{"compound": "HfSnSSe3", "space_group": "P3m1", "system": "biaxially strained by +2% in the (0001) plane", "method": "MACE-MPA-0+D3(BJ) (machine-learned potential)", "V/N [Å³ per atom]": 25.6}
{"compound": "VTa5C6", "space_group": "P-3m1", "method": "DFT (PBEsol)", "V/N [Å³ per atom]": 10.6}
{"compound": "Gd2PtIn8", "space_group": "P4/mmm", "method": "PBE+U", "V/N [Å³ per atom]": 24.7}
{"compound": "Cd5HgTe6", "space_group": "C2/m", "system": "pressurized to 1 GPa", "method": "PET-MAD-S 1.6 (machine-learned potential)", "V/N [Å³ per atom]": 28.5}
{"compound": "ThGe2", "space_group": "I4_1/amd", "system": "biaxially strained by -2.25% in the (001) plane", "method": "SevenNet-0 (machine-learned potential)", "V/N [Å³ per atom]": 22.7}
{"compound": "Ge3N4", "space_group": "P31c", "system": "biaxially strained by +1.5% in the (11-20) plane", "method": "DFT (PBEsol)", "V/N [Å³ per atom]": 12.7}
{"compound": "Se", "space_group": "P3_121", "method": "DFT (LDA)", "V/N [Å³ per atom]": 22.8, "measured": "volume = 26.10 Å³/atom (diffraction)"}
{"compound": "NdAuAl", "space_group": "P63/mmc", "method": "DFT (PBEsol)", "V/N [Å³ per atom]": 21.7}
{"compound": "Rb2Se3", "space_group": "Cmc2_1", "method": "PET-OMat-S (machine-learned potential)", "V/N [Å³ per atom]": 35.9, "measured": "volume = 34.02 Å³/atom (diffraction)"}
{"compound": "L11 PdPt", "space_group": "R-3m", "method": "LAK", "V/N [Å³ per atom]": 16.1}
{"compound": "Co4TiAl3", "space_group": "Im-3m", "method": "DFT (LDA)", "remark": "doubtful", "V/N [Å³ per atom]": 11.2}
{"compound": "Pt4Zn3Ga3", "space_group": "P2/m", "system": "biaxially strained by +0.8% in the (001) plane", "method": "DFT (PBE)", "V/N [Å³ per atom]": 16.8}